2H-cuprous aluminate (P6_3/mmc), at 4 GPa
functional: HSEsol
calculated band gap: 3.59 eV

WSe3 (tungsten triselenide) (P6/mmm)
functional: DFT (PBEsol)
elastic constant C33: 163.0 GPa
elastic constant C44: 13.44 GPa
Poisson's ratio (Hill average): 0.283
longitudinal speed of sound in a polycrystal: 4.335 km/s
transverse speed of sound in a polycrystal: 2.385 km/s
elastic Debye temperature: 249.8 K

AlInSb2 (R3m), +2.25% shear strain between [1-100] and [0001]
functional: DFT (PBE)
lowest optical phonon at the zone centre (negative if imaginary): 40.36 cm⁻¹

AlMg4NbO8 (I-4), +2.25% shear strain between [001] and [100]
functional: DFT (PBE)
energy relative to the unstrained cell: 1.109 meV/atom
shear stress: 1.219 GPa

GePbSSe (Pmm2)
functional: DFT (PBE)
density: 6.074 g/cm³
mean distance to the nearest neighbour: 2.742 Å
lattice constant a: 4.055 Å
lattice constant b: 5.830 Å
lattice constant c: 4.519 Å
mean distance from the Ge site to its 6 nearest neighbours: 3.028 Å

In4S2SeTe, nanosheet, -2% uniaxial strain in its plane, at right angles to a shortest lattice vector
functional: DFT (PBEsol)
remark: doubtful
hole mass (harmonic mean over directions): 0.300 m_e

LuNbO4 (lutetium niobate) (P-4m2)
functional: DFT (PBE)
lowest optical phonon at the zone centre (negative if imaginary): -183.2 cm⁻¹

AuBiPF (P3m1)
functional: PBE+D3(BJ)
formation energy: -0.40 eV/atom

Ga2N3Y (C2/c), on the lattice of YSc2N3
functional: DFT (r2SCAN)
mean electron effective mass: 0.13 m_e

BiNZr3 (Cmcm)
functional: optB88-vdW
density of states within about 0.2 eV of the Fermi level: 0.648 states/eV per atom

BiNbSe4 (P-6m2)
functional: PBE+D3(BJ)
density of states within about 0.2 eV of the Fermi level: 0.847 states/eV per atom

GeS (germanium monosulfide), nanosheet, +1% biaxial strain in its plane
functional: MACE-MPA-0 (machine-learned potential)
energy relative to the unstrained cell: 1.180 meV/atom
mean in-plane stress, positive in tension: 0.454 N/m

wurtzite magnesium telluride (P6_3mc), -3% biaxial strain in the (10-10) plane
functional: DFT (PBE)
calculated smallest direct gap: 2.364 eV
observed: unstrained MgTe (β, wurtzite, P63mc): band gap 3.49 eV (direct)

Pb2ZrTiO6 (PZT 50/50) (Amm2)
functional: DFT (PBEsol)
remark: without LO-TO splitting
highest zone-center phonon frequency: 786 cm-1

Ge3Pd8Si (P-6m2)
functional: SevenNet-l3i5 (machine-learned potential)
remark: without LO-TO splitting
highest zone-center phonon frequency: 277 cm-1

GaScInN3 (Imm2)
functional: DFT (PBEsol)
mean electron effective mass: 0.16 m_e

FeO3Sc (R32), on the lattice of FeGaO3
functional: PBEsol0
net magnetic moment: 0.00 μB/atom

L12 Ni3Ge (Pm-3m), on the lattice of Ni3Si
functional: DFT (PBEsol)
mean Fermi velocity: 1.695 10⁵ m/s
largest spin moment on one atom: 0.000 μB
Drude plasma energy (mean over directions): 1.879 eV
resistivity times mean free path, ρλ (mean over directions): 24.29 10⁻¹⁶ Ω m²

c-boron nitride
functional: hybrid DFT (HSE06)
calculated smallest direct gap: 10.56 eV
observed: BN (hexagonal (h-BN), P63/mmc): smallest direct gap 6.45 eV (film, doped, 300 K, photocurrent excitation spectroscopy)

HfMo4N6Zr (P3m1), +1.6% biaxial strain in the (0001) plane, other dimensions held
functional: DFT (PBE)
density of states within about 0.4 eV of the Fermi level: 0.415 states/eV per atom
energy relative to the unstrained cell: 10.57 meV/atom
mean in-plane stress, positive in tension: 9.657 GPa

InN2Sc (P-3m1)
functional: DFT-LDA
formation energy: -1.39 eV/atom

CaCrO4 (I41/amd), -0.75% biaxial strain in the (001) plane
functional: revPBE
energy relative to the unstrained cell: 0.549 meV/atom
mean in-plane stress, positive in tension: -0.813 GPa

GeN8Si5 (I-4)
functional: GFN1-xTB (tight binding)
mean electron effective mass: 0.93 m_e

OsPAs (Pmn21), at 6 GPa
functional: GW (G₀W₀@PBE)
calculated band gap: 1.04 eV

Li2VGaO4 (P2/m)
functional: DFT (PBE)
calculated band gap: 0.00 eV

CoRuTaTi (P4mm)
functional: PET-OMat-S (machine-learned potential)
shear modulus (Hill average): 74.47 GPa
Young's modulus (Hill average): 198.8 GPa
elastic constant C11: 300.3 GPa
elastic constant C12: 132.8 GPa
elastic constant C13: 165.2 GPa
elastic constant C33: 282.4 GPa

GaBNAs (P-6m2), on the lattice of GaBNP
functional: r2SCAN+D4
calculated band gap: 0.24 eV

C3NbSi2 (Imm2)
functional: SevenNet-l3i5 (machine-learned potential)
shear modulus (Hill average): 67.90 GPa
Young's modulus (Hill average): 180.9 GPa
Poisson's ratio (Hill average): 0.332
longitudinal speed of sound in a polycrystal: 7.805 km/s
transverse speed of sound in a polycrystal: 3.915 km/s
elastic Debye temperature: 578.1 K

ZnGeN2 (zinc germanium nitride) (P3m1), on the lattice of ZnSiN2
functional: revPBE+D3(BJ)
bulk modulus: 254 GPa

Cr2K3O8Rb (P-3m1)
functional: DFT (PBE)
remark: doubtful
density: 2.596 g/cm³
mean distance to the nearest neighbour: 1.962 Å
lattice constant a: 6.084 Å
lattice constant c: 8.676 Å
mean distance from the Rb site to its 6 nearest neighbours: 2.797 Å

AgNi3 (Fm-3m)
functional: LAK
net magnetic moment: 0.48 μB/atom

BaSrHf2O6 (P4/mmm)
functional: PET-OMat-S (machine-learned potential)
volume: 14.5 Å³/atom